{"compound": "SrSeO3 (strontium selenite)", "space_group": "Pnma", "method": "r2SCAN", "electronic permittivity by r2SCAN": 3.24}
{"compound": "Sc5TaN6", "space_group": "C2/m", "system": "S interstitial", "method": "r2SCAN", "remark": "with one N atom pushed out of its site", "binding energy of one added S atom [eV]": -6.36, "volume that one added S atom takes up [Å³]": 22.0}
{"compound": "spinel cadmium chromite", "system": "(210) face", "method": "r²SCAN+U", "remark": "may be polar", "surface energy [J/m2]": 1.88}
{"compound": "LaMn2Ge2", "space_group": "I4/mmm", "system": "(104) face", "method": "r2SCAN", "work function [eV]": 3.59}
{"compound": "Lu3AlO6", "space_group": "R-3", "system": "(10-11) face", "method": "r2SCAN", "surface energy [J/m2]": 1.58}
{"compound": "La3WSi6O18", "space_group": "P3", "method": "r2SCAN", "formation energy [eV/atom]": -3.06}
{"compound": "CuIn5Se4S4", "space_group": "F-43m", "system": "(100) surface", "method": "r2SCAN", "surface energy [J/m2]": 0.19}
{"compound": "Zr3Si2", "space_group": "P4/mbm", "method": "r2SCAN", "elongation of the equilibrium shape": 1, "flatness of the equilibrium shape": 1.028, "mean surface energy of the equilibrium shape [J/m²]": 2.04, "formation energy of a 5 nm particle [eV per atom]": -0.632, "sphericity of the equilibrium shape": 0.96}
{"compound": "HfNi4Pd", "space_group": "F-43m", "system": "(100) surface", "method": "r2SCAN", "work function [eV]": 4.76}
{"compound": "KLiZnP2O7", "space_group": "P21/c", "method": "r2SCAN", "bulk modulus [GPa]": 47}
{"compound": "NaCu2Ga3", "space_group": "Cmcm", "system": "(100) face", "method": "r2SCAN", "remark": "on the NaGa side of (100), N next to Na, H to Ga", "energy of NH3's fragments side by side in r2SCAN [eV]": 0.09}
{"compound": "Li4Mn2(PO4)3", "space_group": "P-1", "method": "r²SCAN+U", "formation energy [eV/atom]": -2.49}
{"compound": "ScTiO3", "space_group": "R-3", "method": "r²SCAN+U", "largest atomic moment [μB]": 0.67, "magnetisation [T]": 0.00, "lead of parallel spins over the best other order [meV per magnetic atom]": -1}
{"compound": "Zn4TeS3", "space_group": "Pmm2", "system": "(010) face", "method": "HSE06, as a correction to r²SCAN+rVV10", "ionisation energy by HSE06 [eV]": 5.55, "electron affinity by HSE06 at the most stable face [eV]": 3.50}
{"compound": "PrCuS2", "space_group": "P21/c", "method": "a search for surface states (r²SCAN+rVV10)", "remark": "may differ on a face or cut of like energy; 4f levels left out", "calculated reach of empty surface states into the gap [eV]": 0.00, "calculated reach of filled surface states into the gap [eV]": 0.05, "calculated part of the gap that surface states fill [eV]": 0.05}
{"compound": "β-FeMoO4", "space_group": "C2/m", "method": "r²SCAN+U+rVV10", "calculated least direct gap [eV]": 1.72}
{"compound": "double perovskite neodymium magnesium titanate", "system": "Cu interstitial", "method": "r2SCAN", "remark": "4f moments left out", "change of the cell's net moment with one Cu atom added [μB]": 1}
{"compound": "cubic double perovskite strontium aluminum niobate", "method": "HSE06 with spin-orbit coupling where it matters, at 300 K", "density-of-states mass of the electrons in HSE06 [mₑ]": 2.05}
{"compound": "Sc3InS6", "space_group": "R3", "method": "r2SCAN", "shear modulus [GPa]": 35, "Young's modulus [GPa]": 92}
{"compound": "CaNiGe2", "space_group": "Cmcm", "system": "(100) face, treated as non-magnetic", "method": "PBEsol", "work function [eV]": 3.79}
{"compound": "rhombohedral barium titanate", "space_group": "R3m", "method": "HSE06", "calculated band gap [eV]": 3.98, "observed": "BaTiO3 (P4mm): band gap = 3.3 eV (n-type)"}
{"compound": "La3Ga4", "space_group": "R-3", "system": "(11-20) face", "method": "r2SCAN", "surface energy [J/m2]": 0.84}
{"compound": "Ge4Se9", "space_group": "Pca21", "method": "r²SCAN+rVV10", "hole mass in the lightest direction [mₑ]": 0.71, "hole mass in the heaviest direction [mₑ]": 13.72, "distance from the holes' edge to the other spin's [eV]": 0.00, "holes' distance to the next band at their edge [eV]": 0.04}
{"compound": "HfGe", "space_group": "Pnma", "system": "dilute limit of Sb doping", "method": "r2SCAN", "heat of solution of Sb [eV]": 1.30, "heat of solution of Sb at saturation [eV]": 1.47, "change of volume by one atom of Sb [Å³]": 9.4}
{"compound": "Ba2SrTi2O7", "space_group": "I4/mmm", "method": "r2SCAN", "density [g/cm³]": 5.69, "energy above competing phases [meV/atom]": 10, "cohesive energy [eV/atom]": 6.27}
{"compound": "ScSbTe3", "space_group": "P21/m", "method": "HSE06", "calculated band gap [eV]": 0.88}
{"compound": "Cd2Si2AsP3", "space_group": "C2", "system": "(101) face", "method": "r²SCAN+rVV10", "ionization energy [eV]": 5.52}
{"compound": "cryolite-type Na3CuF6", "space_group": "P21/c", "method": "r²SCAN+rVV10", "remark": "the magnetic order is undecided", "net magnetic moment [μB/atom]": 0.20}
{"compound": "wurtzite-derived beryllium silicon nitride", "method": "HSE06 with spin-orbit coupling where it matters, at 300 K", "density-of-states mass of the electrons in HSE06 [mₑ]": 0.75}
{"compound": "double perovskite Ba2ScTaO6", "method": "HSE06", "calculated least direct gap [eV]": 4.70, "observed": "band gap = 4.66 eV (powder, diffuse reflectance)"}
{"compound": "CuVO4", "space_group": "Imma", "method": "r²SCAN+U+rVV10", "shear modulus [GPa]": 49, "Young's modulus [GPa]": 127}
{"compound": "SrSn", "space_group": "Cmcm", "method": "r²SCAN+rVV10", "surface energy of the lowest termination of the easiest face [J/m²]": 0.49, "work function of the lowest termination of the easiest face [eV]": 2.09}